Simulation summary

r²SCAN predicts that Ru4AgGa5 (P4/mmm) has a volume of 14.1 Å³/atom.

PBEsol gives corundum-type V2O3 (R-3c) (+3% uniaxial strain along [11-20], other dimensions held) (remark: doubtful) an energy relative to the unstrained cell of 8.773 meV/atom and a uniaxial stress, positive in tension of 10.17 GPa.

HISS gives Fe2InSi (P4/mmm) (spins alternating (100) planes) a density of states within about 0.4 eV of the Fermi level of 0.239 states/eV per atom and a largest spin moment on one atom of 2.221 μB.

LDA predicts that SrCuSF (P4/nmm) has a mean electron effective mass of 0.31 m_e.

PBEsol predicts that Bi3RuTi2O9 (P-3m1) has a density of states within about 0.4 eV of the Fermi level of 0.287 states/eV per atom.

mTASK predicts that ordered MgSe0.125Te0.875 (Pmm2) (uniaxial strain ∥ [010]: +4.5%, transverse dimensions constant) has a calculated smallest direct gap of 4.630 eV.

HSE06 gives NbMoSe4 (P-3m1) a density of states within about 0.4 eV of the Fermi level of 0.308 states/eV per atom.

r²SCAN gives CaPb2Se3 (I4/mmm) (keeping the CaPb2S3 lattice) a calculated smallest direct gap of 1.034 eV.

PBEsol predicts that CaRuC (P4/nmm) has a volume of 18.5 Å³/atom.

LDA gives In4NPAs2 (P3m1) (at 4 GPa) a density of states within about 0.2 eV of the Fermi level of 0.095 states/eV per atom.

r2SCANh predicts that KAgCdS2 (P2/c) has a calculated band gap of 2.98 eV. In experiments on KAgCdS2 (alloy, P-3m1), the band gap is 1.92 eV (diffuse reflectance).

PBEsol+DMFT predicts that 2H-NbSe2 (P63/mmc) has a largest lasting moment of a d shell in the paramagnet of 0.285 μB, a largest instantaneous moment of a d shell of 1.713 μB and a mass enhancement of the quasiparticles of 1.202.

vdW-DF-cx predicts that tantalum disulfide (Fmm2) has a volume of 19.2 Å³/atom. Measurements on TaS2 (P63/mmc) find a volume of 19.18 Å³/atom (diffraction).

rev-vdW-DF2 predicts that ordered GeMgSe0.5Te1.5 (P3m1) has a density of states within about 0.2 eV of the Fermi level of 0.215 states/eV per atom.

LDA predicts that defect chalcopyrite HgGa2Se4 (I-4) has a mean electron effective mass of 0.10 m_e.

optB88-vdW gives LaTlS2 (R-3m) a formation energy of -1.73 eV/atom.